With r2SCAN, we obtain for Bi$_{2}$S$_{3}$ [R$\bar{3}$m, rhombohedral] an enthalpy of formation of 0.30 eV per atom. Experiment gives Bi2S3 (bismuthinite, Pnma) a formation enthalpy of -143.1 kJ/mol. With r2SCAN+D4, we obtain for SbS2 [Pa-3] (remark: doubtful: it includes the strain energy of another functional's geometry) an enthalpy of formation of -0.06 eV per atom. Calculations on V4N3 [I4/mmm] with r2SCAN yield an enthalpy of formation of -1.17 eV per atom. Calculations on TaCoNi$_{2}$ [P4/mmm, tetragonal] with AM05 yield an enthalpy of formation of -0.34 eV per atom. With PBEsol, we obtain for Cs$_{3}$Rb$_{3}$Bi$_{2}$ [P3m1, trigonal] an enthalpy of formation of -0.38 eV per atom. Calculations on NiFe [Pm$\bar{3}$m, cubic] with revTPSS yield an enthalpy of formation of 0.09 eV per atom. With SevenNet-0 (machine-learned potential), we obtain for Ba$_{3}$SiO [Pm$\bar{3}$m, cubic] an enthalpy of formation of -1.21 eV per atom. Calculations on W$_{2}$ZrS$_{5}$Te [P3m1, trigonal] with SCAN+rVV10 yield an enthalpy of formation of -0.90 eV per atom. With PBEsol, we obtain for PtCoAl [C2/m] an enthalpy of formation of -0.59 eV per atom. With SevenNet-l3i5 (machine-learned potential), we obtain for FeNi4In5 [P4/mmm] an enthalpy of formation of -0.02 eV per atom. Calculations on FeGa$_{2}$Al$_{6}$ [P$\bar{6}$2m, hexagonal] with mBEEF yield an enthalpy of formation of -0.12 eV per atom. Calculations on BeHg$_{2}$SeTe$_{2}$ [Imm2, orthorhombic] with SevenNet-0+D3(BJ) (machine-learned potential) (remark: doubtful: it relaxed to a cell whose proportions differ from the given one's by over 8%) yield an enthalpy of formation of -0.21 eV per atom. Calculations on Ru$_{3}$Co$_{2}$Si$_{5}$ [R$\bar{3}$m, rhombohedral] with PBEsol yield an enthalpy of formation of -0.55 eV per atom. With MACE-MPA-0 (machine-learned potential), we obtain for Co$_{5}$Ge [Cmmm, orthorhombic] an enthalpy of formation of -0.04 eV per atom. Calculations on BaAg2SnTeS2Se [P1] with MS1 yield an enthalpy of formation of -0.73 eV per atom. Calculations on Pd$_{3}$Si$_{4}$ [R$\bar{3}$m, rhombohedral] with r2SCAN yield an enthalpy of formation of -0.29 eV per atom. Calculations on HfTaCr2C4 [R-3m] with r2SCAN (remark: doubtful) yield an enthalpy of formation of -0.41 eV per atom. With SevenNet-0 (machine-learned potential), we obtain for Fe$_{2}$PtB$_{2}$ [P4/mbm, tetragonal] (remark: doubtful: it relaxed to a cell whose proportions differ from the given one's by over 8%) an enthalpy of formation of -0.18 eV per atom. With HSE06, we obtain for TaSi$_{2}$ [Pnma, orthorhombic] (remark: doubtful: it includes the strain energy of another functional's geometry) an enthalpy of formation of -0.43 eV per atom. When TaSi2 (P6222) is measured, the formation enthalpy is -116 kJ/mol, or -0.401 eV/atom (298.15 K). Calculations on ZnSc$_{2}$GeO$_{6}$ [P$\bar{3}$m1, trigonal] with r2SCAN+D3(BJ) yield an enthalpy of formation of -2.44 eV per atom. Calculations on Mo3Se2Te4 [P-6m2] with HSE06 (remark: doubtful: it includes the strain energy of another functional's geometry) yield an enthalpy of formation of -0.43 eV per atom. With rVV10, we obtain for Pt$_{2}$VS$_{6}$ [C2/m, monoclinic] an enthalpy of formation of -0.56 eV per atom. With PBEsol, we obtain for MnCo2Al [P4/mmm] an enthalpy of formation of -0.33 eV per atom. As measured, MnCo2Al (alloy, Pm-3m) has a formation enthalpy of -110.4 kJ/mol (298 K, high-temperature direct synthesis calorimetry). Calculations on InBiS$_{2}$ [C2/m, monoclinic] with HSE06 (remark: doubtful: it includes the strain energy of another functional's geometry) yield an enthalpy of formation of -0.44 eV per atom. Calculations on Au2CO3 [P21/m] with PBEsol+D3(BJ) (remark: doubtful: it includes the strain energy of another functional's geometry) yield an enthalpy of formation of -0.41 eV per atom. Calculations on AuCuSb [F-43m] with HSE06 yield an enthalpy of formation of -0.02 eV per atom. Calculations on SrB$_{2}$Te$_{4}$ [I422, tetragonal] with PET-OMat-S (machine-learned potential) yield an enthalpy of formation of -0.25 eV per atom. With SevenNet-l3i5 (machine-learned potential), we obtain for Hf$_{2}$N [I4$_{1}$/amd, tetragonal] an enthalpy of formation of -1.26 eV per atom. With r2SCAN+D3(BJ), we obtain for Hf3Zr2TiAg6 [Cmm2] (remark: doubtful: it includes the strain energy of another functional's geometry) an enthalpy of formation of -0.09 eV per atom. With HSE06, we obtain for La$_{2}$FeGaC [P4/mmm, tetragonal] (remark: doubtful) an enthalpy of formation of -0.28 eV per atom. With HSE06, we obtain for Sr2ZrIrO6 [C2/m] an enthalpy of formation of -2.55 eV per atom. Calculations on LaZr [Pm$\bar{3}$m, cubic] with PBEsol yield an enthalpy of formation of 0.26 eV per atom.